First-principles data

* Ca5Li2 (R-3m, no. 166): r²SCAN+rVV10 crystallographic density Dx 1.35 g/cm³, cohesion energy 1.96 eV atom⁻¹, total DOS at the Fermi energy 0.855 per eV per atom
* Hg2O3Te (Pma2, no. 28): r²SCAN+rVV10 crystallographic density Dx 8.22 g/cm³, signed distance to the hull of all other phases (positive above) 45 meV per atom, cohesion energy 2.78 eV atom⁻¹ [expt.: density 8.12 g/cm³ (magnolite, X-ray)]
* Co3CrLiO5 (C2, no. 5): r²SCAN+U maximum magnetic moment on an individual atom 2.60 μB, volume magnetization μ0M 1.13 T, energy of the lowest non-ferromagnetic order relative to the ferromagnetic state -17 meV per magnetic atom
* CaCr2O4 (Pmmn): r²SCAN+U volume per atom 11.7 Å³ per atom [expt.: volume 11.79 Å³/atom (diffraction)]
* MgV2Mo (Fm-3m): r2SCAN meta-GGA maximum magnetic moment on an individual atom 2.01 μB, volume magnetization μ0M 0.00 T, abs((N_↑ − N_↓)/(N_↑ + N_↓)) at EF 0.0 %
* Ag3As2Cs3 (R-3m, no. 166): r2SCAN meta-GGA volume per atom 33.4 Å³ per atom
* AgZnF4 (P21/c): r²SCAN+rVV10 volume per atom 11.9 Å³ per atom
* Cd2O4Pb (Pbam, no. 55): r²SCAN+rVV10 G 45 GPa, E 121 GPa
* BaO6PbV2 (Fm-3m, no. 225): GGA-PBE calculated electronic band gap 0.00 eV
* Sr2MnRuO6 (I4/m), double counting: following, kelvin: 600: PBEsol+DMFT at 600 K, paramagnetic calculated energy gap of the paramagnetic state from dynamical mean-field theory 0.4 eV, maximum persistent local moment μ_loc (one Cartesian component, paramagnetic DMFT) 3.8 μB, maximum DMFT instantaneous local moment √⟨m_z²⟩ 3.91 μB
* Ga2GeO5 (Cc, no. 9): r²SCAN+U+rVV10 total magnetic moment per atom 0.00 Bohr magnetons per atom
* I2NiSe3 (P-1, no. 2): r²SCAN+rVV10 calculated electronic band gap 0.21 eV
* Co3O12Si4 (C2, no. 5): r²SCAN+U maximum magnetic moment on an individual atom 3.09 μB, volume magnetization μ0M 0.00 T, energy of the lowest non-ferromagnetic order relative to the ferromagnetic state -6 meV per magnetic atom
* B2CaH8 (I4/m, no. 87): r2SCAN meta-GGA calculated electronic band gap 4.93 eV
* Cl3W (R-3c, no. 167): r²SCAN+U crystallographic density Dx 5.27 g/cm³
* Ti5NiSb3 (P63/mcm): r2SCAN meta-GGA formation enthalpy -0.57 eV atom⁻¹